Simulation summary

1. In3Ga2As3Sb2 (space group R3m, no. 160), (11-20) surface, 4.3 Å thick: r²SCAN electron affinity 3.64 eV
2. zinc-blende cadmium selenide (space group F-43m, no. 216), Cu_Cd, substitution level 1/16: PBEsol substitution energy 1.40 eV
3. In3GaN4 (indium gallium nitride) (space group Cm, no. 8), (010) surface, 8.7 Å thick: PBE surface energy 1.23 J/m²
4. intermetallic Pt2Sn3 (space group P63/mmc, no. 194), neutral V_Sn (6-fold site), 30-atom cell, Pt-rich growth conditions: PBEsol formation energy 1.28 eV
5. InAlP2 (indium aluminum phosphide) (space group R3m, no. 160): LDA calculated band gap 1.10 eV; vs measured: In0.5Al0.5P (zincblende random alloy, F-43m): smallest direct gap 2.6 eV (film, low-temperature optical absorption)
6. Mg5ZnO6 (magnesium zinc oxide) (space group P2/m, no. 10), neutral V_O (site 3 of 4), 24-atom cell, chemical potentials of the pure elements: LDA formation energy 6.01 eV
7. WMo3SeTe7 (space group Pm, no. 6): vdW-DF-cx density of states within about 0.4 eV of the Fermi level 0.348 states/eV per atom
8. CdZnS2 (cadmium zinc sulfide) (space group P3m1, no. 156), neutral V_S (next to 1 Cd and 3 Zn), 36-atom simulation cell: PBE mean outward shift of the defect site's first shell of neighbours -0.025 Å, largest shift of a host atom 0.924 Å
9. intermetallic Ti3GaAl2 (space group P2/m, no. 10), (001) surface, 6.9 Å thick: PBE work function 4.33 eV
10. Sb2Te3 (antimony telluride), neutral Sb_Te (3-fold site) in a sheet, 35-atom simulation cell: revPBE (remark: doubtful) work function 4.69 eV
11. TiRuGe (titanium ruthenium germanide) (space group P4/nmm, no. 129), (001) surface, 12.1 Å thick: PBEsol surface energy 1.04 J/m²
12. LaYO3 (space group P21/m): SevenNet-0 (machine-learned potential) volume 15.2 Å³ per atom
13. BaMn2As2 (barium manganese arsenide) (space group I4/mmm, no. 139), (101) surface, 11.2 Å thick: PBE (remark: not the ground state) work function 3.79 eV
14. HfZrGeSiO8 (space group I-4, no. 82): SevenNet-l3i5 (machine-learned potential) volume 10.4 Å³ per atom
15. Cd2AsBr (space group P3m1, no. 156), neutral V_Br, 36-atom cell, chemical potentials of the pure elements: SevenNet-l3i5 (machine-learned potential) formation energy 2.06 eV
16. GaSe (gallium selenide), 2D sheet: PBEsol electron affinity 3.81 eV